Sc3Ni4Ge4 (Immm) by r²SCAN -> G 85 GPa, Young's modulus E 213 GPa
LiPt7 (Fm-3m) by r²SCAN -> net magnetization 0.00 Bohr magnetons per atom
monoclinic V3O7 (#11) by r2SCAN+rVV10 -> calculated bandgap 0.00 eV
tetragonal Sr3Mn2P2F4 (#139) by r²SCAN -> net magnetization 0.00 Bohr magnetons per atom
hexagonal NaMgPtSi (#186) by r²SCAN -> volume 19.3 Å³ per atom
orthorhombic YMnNi (#74) by r²SCAN -> volume 17.0 Å³ per atom
monoclinic Ba2MnO2(CO3) (#7) by r²SCAN -> volume 14.8 Å³ per atom
hexagonal ScNiGa (#189) by r²SCAN -> net magnetization 0.00 Bohr magnetons per atom
SrRh2Sb2 (P4/nmm) by GGA-PBEsol -> calculated density 8.26 g/cc, Fermi-level density of states 0.743 per eV per atom
tetragonal Na3Ca2Ru2Si2 (#139) by r²SCAN -> calculated density 2.88 g/cc, energy above the convex hull of competing phases -19 meV per atom, energy of cohesion 3.71 eV/atom, Fermi-level density of states 0.51 per eV per atom
rhombohedral CuCrSe2 (#160) by r²SCAN -> calculated bandgap 0.38 eV
tetragonal EuGa2Al2 (#139) by r²SCAN -> highest magnetic moment on any atom 6.84 μ_B, magnetisation μ_0M 0.82 T, abs((N_↑ − N_↓)/(N_↑ + N_↓)) at E_F 25 %, lowest energy among non-FM spin configurations, referenced to FM 16 meV per magnetic atom; vs experimental value: saturation moment per atom 1.4 μB (tetragonal ordered BaAl4-type, Al on 4d and Ga on 4e, single crystal, 1.8 K, magnetisation isotherms up to 7 T)
orthorhombic ordered BeI1.5Br0.5 (#17) by r2SCAN+rVV10 -> volume 30.5 Å³ per atom
triclinic PbHgF8 (#2) by r²SCAN -> volume 14.8 Å³ per atom
tetragonal CeB2C2 (#127) by r²SCAN -> highest magnetic moment on any atom 0.80 μ_B, abs((N_↑ − N_↓)/(N_↑ + N_↓)) at E_F 0.0 %; vs experimental value: ordered moment 1.5 μB (for Ce, 4.7 K, neutron powder diffraction)
tetragonal RbLi2NbS4 (#121) by r²SCAN -> net magnetization 0.00 Bohr magnetons per atom